DFT results

PBEsol run on GaAlIn2As2PSb (Pm, #6) finished: volume = 26 Å³ per atom
HSE06 run on TaWMo3 (I4mm, #107) finished: calculated band gap = 0.0 eV
MACE-MPA-0 (machine-learned potential) run on germanium(IV) oxide (P2_1/c, #14) finished: volume = 17 Å³ per atom; vs lab value: GeO2 (P42/mnm): volume = 9.26 Å³/atom (diffraction)
PBEsol run on TaZrV2N4 (Pmm2) finished: density of states within about 0.2 eV of the Fermi level = 0.527 states/eV per atom, shear modulus (Hill average) = 199.3 GPa, Young's modulus (Hill average) = 492.7 GPa, Poisson's ratio (Hill average) = 0.236, longitudinal speed of sound in a polycrystal = 8.014 km/s, transverse speed of sound in a polycrystal = 4.712 km/s
r²SCAN+D4 run on CsNaPH (P3m1, #156), at 1 GPa (remark: without LO-TO splitting) finished: highest zone-center phonon = 2251 cm⁻¹
PBEsol0 run on cubic TiS2 (Fd-3m), -1.5% biaxial strain in the (110) plane finished: energy relative to the unstrained cell = 3.937 meV/atom, mean in-plane stress, positive in tension = -2.161 GPa
LDA run on Cd2ZnSeTe2 (I-4m2, #119) finished: electron effective mass = 0.05 electron masses
PET-OMAD-S (machine-learned potential) run on Cu3Ga2 (C2/m, #12) (remark: without LO-TO splitting) finished: highest zone-center phonon = 209 cm⁻¹
PET-OMat-S (machine-learned potential) run on SrHOI (P63mc), at 1.5 GPa finished: volume = 22 Å³ per atom
PBEsol run on Z phase (NbCrN), -1% uniaxial strain along [001] finished: lowest optical phonon at the zone centre (negative if imaginary) = 138.8 cm⁻¹
BLYP run on ZrNb3C4 (Cmmm, #65) finished: density of states within about 0.2 eV of the Fermi level = 0.383 states/eV per atom
PET-OMat-S+D3(BJ) (machine-learned potential) run on GeIBr2 (C2/m), at 8 GPa (remark: without LO-TO splitting) finished: highest zone-center phonon = 328 cm⁻¹